Calculated properties

crystal & symmetry & case & functional & remark & computed smallest direct gap [eV] & lab value \\
\hline
ZnTiTeO6 & Cm & - & PBEsol & - & 2.047 & - \\
ZrWO$_{5}$ & #6 & +2% (001) biaxial strain & r2SCAN & - & 1.355 & - \\
MoSeTe & P-3m1 & -3.6% biaxial strain in the (0001) plane & GW (G0W0 from LDA) & doubtful & 1.370 & - \\
W2SSe3 & P3m1 & - & GW (G0W0 from LDA) & doubtful & 1.731 & - \\
Cs2SnBr3I3 & Fmm2 & +2.4% biaxial strain in the (100) plane & HSE06@PBE & - & 1.334 & unstrained Cs2SnBr3I3 (cubic, Fm-3m): band gap 1.43 eV \\
CdZnSe2 & R3m & - & TASK & - & 2.171 & CdZnSe2 (alloy, F-43m): band gap 2.1 eV (experimental value quoted from Adachi's 2009 compilation) \\
NaLaHf2O6 & Amm2 & on the lattice of NaLaPb2O6 & r2SCAN & - & 4.574 & - \\
GeSi$_{7}$C$_{8}$ & #156 & uniaxially strained by -0.75% along [0001] & HSE06@PBE & - & 4.387 & - \\
elpasolite dipotassium sodium aluminum hexafluoride & - & (111) in-plane biaxial strain of +1.5%, no out-of-plane cell relaxation & HSE06@PBE & - & 8.869 & - \\
LiCl & P63mc & - & GW (G0W0 from LDA) & - & 8.768 & LiCl (rock salt, Fm-3m): band gap 9.4 eV (mostly low-temperature values) \\
Cd$_{6}$S$_{2}$SeTe$_{3}$ & #8 & +1% (001) biaxial strain & HSE06@PBE & - & 1.369 & - \\
Sc$_{3}$AlN$_{4}$ & #123 & - & WC & doubtful: the gap is so narrow that the bands may be crossed or inverted & 0.088 & - \\